At the HSE06 level, ZrTi₃N₂ (Amm2, no. 38) shows a volume of 13.0 Å³/atom.
At the optB88-vdW level, TaNb₃Mo₄ (Pmmm, no. 47) shows a volume of 16.9 Å³/atom.
At the PET-OMat-S+D3(BJ) (machine-learned potential) level, BeZnSeTe (Pmm2, no. 25) shows a volume of 22.1 Å³/atom.
According to r2SCAN, ZnTeO₄ (P2/c, no. 13) has a volume of 11.2 Å³/atom.
According to PBEsol, In₅PAs₃Sb (R3m, no. 160) has a volume of 28.9 Å³/atom.
At the LDA level, Sr2AuBiO6 (C2/m) shows a volume of 14.6 Å³/atom.
At the r2SCAN level, BaPt (R3̄m, no. 166) shows a volume of 38.3 Å³/atom. In the lab, BaPt (P63/mmc) shows a volume of 30.01 Å³/atom (293 K, diffraction).
At the PBEsol level, 9R-BaRuO₃ (-2.4% uniaxial deformation along [112̄0]) shows a volume of 13.3 Å³/atom. Experimentally, unstrained BaRuO3 (R-3m) has a volume of 13.78 Å³/atom (diffraction).